When K3BAs2 [C2/c, monoclinic] is calculated with PBEsol, the highest zone-centre vibration of the computed cell is 973.1 cm⁻¹. When Au3TaSe4 (gold tantalum selenide) [P-43m, cubic] is calculated with TASK, the electron effective mass is 0.21 electron masses. We ran PBEsol on ordered In0.75Al0.25Sb [Pm, monoclinic] and found that its volume is 33 Å³ per atom. When NaAlPH [P63mc] is calculated with PET-OMat-S (machine-learned potential) (remark: without LO-TO splitting), the highest zone-center phonon is 1622 cm⁻¹. When Cs3Au2Cl [P4/mmm] is calculated with PBEsol, the mean electronic relative permittivity is 4.755, the long-wavelength refractive index (mean over directions) is 2.181 and the birefringence (extraordinary less ordinary index) is -0.140. We ran HISS on intermetallic LaNiZn [P4/nmm, tetragonal] and found that its calculated band gap is 0.0 eV. When MgPbHgSnTe4 [P2/m, monoclinic] is calculated with PET-MAD-S 1.6 (machine-learned potential) (remark: without LO-TO splitting), the highest zone-center phonon is 171 cm⁻¹. We ran PET-OMat-S (machine-learned potential) on LiCu2VS4 (lithium copper vanadium sulfide) [P-42m, tetragonal] and found that its formation energy is -0.8 eV per atom. When Hg3CdS2Se2 [Cmm2, orthorhombic] is calculated with Stillinger-Weber (force field), the shear modulus (Hill average) is 24.56 GPa, the Young's modulus (Hill average) is 64.67 GPa, the Poisson's ratio (Hill average) is 0.317, the longitudinal speed of sound in a polycrystal is 3.532 km/s, the transverse speed of sound in a polycrystal is 1.830 km/s and the elastic Debye temperature is 204.6 K. We ran HSE06 on intermetallic Pt9Cd2In [P-3m1, trigonal] and found that its density of states within about 0.4 eV of the Fermi level is 0.665 states/eV per atom, its highest zone-centre vibration of the computed cell is 189.0 cm⁻¹ and its energy of mixing from Pt3In and Pt3Cd in the Pm-3m structure is 2.494 meV/atom. When intermetallic Y2Zn [I4/mcm, tetragonal] is calculated with r²SCAN, the density is 4.972 g/cm³, the mean distance to the nearest neighbour is 3.090 Å, the lattice constant a is 7.171 Å, the lattice constant c is 6.318 Å and the mean distance from the Zn site to its 10 nearest neighbours is 3.104 Å. We ran r²SCAN on YScSi2 (yttrium scandium silicide) [Amm2, orthorhombic] and found that its density of states within about 0.2 eV of the Fermi level is 0.501 states/eV per atom and its mean Fermi velocity is 4.460 10⁵ m/s. We ran r²SCAN on Y2C3N6 [C2/m, monoclinic] (-4.5% (001) biaxial strain) and found that its volume is 12 Å³ per atom. When CaMnS2O8 [C2/m] (on the lattice of CaCoS2O8) is calculated with LAK, the magnetic moment is 0.4 μB per atom. When Ni2AuCu [P4/mmm] is calculated with r²SCAN, the volume is 12 Å³ per atom. When B2 FeSi is calculated with PBEsol (remark: doubtful: the average over energy may be far from the value at the Fermi level itself, and can even change the other way), the density of states within about 0.2 eV of the Fermi level is 0.353 states/eV per atom. Experiment gives CaF2 (Fm-3m) a formation enthalpy of -1220 kJ/mol (298 K). When cubic CaF2 (starting from the Immm structure) is calculated with LDA, the formation energy is -4.2 eV per atom. When intermetallic BaMgAu [P4/nmm, tetragonal] is calculated with HISS (remark: doubtful: it relaxed to a cell whose proportions differ from the given one's by over 8%), the density of states within about 0.2 eV of the Fermi level is 0.714 states/eV per atom. We ran HSE06 on Co2N (cobalt nitride) [Pnnm, orthorhombic] (+1.6% (001) biaxial strain) (remark: without LO-TO splitting) and found that its highest zone-center phonon is 629 cm⁻¹. Experiment gives unstrained SnTe (Fm-3m) a volume of 31.11 Å³/atom (diffraction). When rock-salt SnTe [Fm-3m, cubic] (+1% [110] uniaxial strain) is calculated with r²SCAN, the volume is 32 Å³ per atom. We ran r²SCAN+D3(BJ) on intermetallic Sc3MgGa2 [P4/mmm, tetragonal] and found that its density of states within about 0.2 eV of the Fermi level is 0.568 states/eV per atom. When ordered SrSe0.25S0.75 [Pm-3m, cubic] is calculated with PBEsol, the hole mass (harmonic mean over directions) is 0.460 m_e, the shear modulus (Hill average) is 33.07 GPa, the Young's modulus (Hill average) is 81.56 GPa, the highest zone-centre vibration of the computed cell is 200.2 cm⁻¹, the energy of mixing from SrS and SrSe in the Fm-3m structure is 11.06 meV/atom and the Poisson's ratio (Hill average) is 0.233. When ordered Ta0.5Nb0.5As2 [Cm, monoclinic] is calculated with PBEsol, the formation energy is -0.6 eV per atom. When intermetallic TiMo7 [Im-3m, cubic] is calculated with r²SCAN, the phonon-limited resistivity at 300 K is 5 μΩ cm. When intermetallic Zr4Mo4Al3Ga [Amm2, orthorhombic] (+2.4% (001) biaxial strain) is calculated with mBEEF (remark: doubtful), the energy relative to the unstrained cell is 18.73 meV/atom. When Ag6AsPS8 [Pm, monoclinic] is calculated with DD-PBE0, the calculated band gap is 1.8 eV. When Ca3LaFe4C4 (calcium lanthanum iron carbide) [I4mm, tetragonal] (-0.5% (100) biaxial strain) is calculated with HISS, the volume is 16 Å³ per atom. We ran LDA on ZnCd2HgS3Se [Pm, monoclinic] and found that its volume is 24 Å³ per atom. When WNi4 (I4/m) is measured, a = 5.73 Å (tI10). When WNi4 [I4/m] is calculated with r²SCAN, the lattice constant a is 5.684 Å, the lattice constant c is 3.515 Å, the density is 12.24 g/cm³, the mean distance to the nearest neighbour is 2.509 Å, the shortest distance from W to its first shell of neighbours is 2.517 Å and the longest distance from W to its first shell of neighbours is 2.542 Å. As measured, AlAs (zincblende, F-43m) at ambient pressure has a density of 3.76 g/cm³. We ran r²SCAN on wurtzite AlAs [P63mc] (at 1 GPa) and found that its lattice constant a is 3.987 Å, its lattice constant c is 6.559 Å, its density is 3.747 g/cm³, its mean distance to the nearest neighbour is 2.445 Å, its shortest distance from As to its first shell of neighbours is 2.445 Å and its longest distance from As to its first shell of neighbours is 2.455 Å. We ran HSE06 on Fr2Ga2Sb2O [C2/m, monoclinic] and found that its volume is 32 Å³ per atom. When AlTaGe [P4/nmm] is calculated with r²SCAN, the formation energy is -0.2 eV per atom.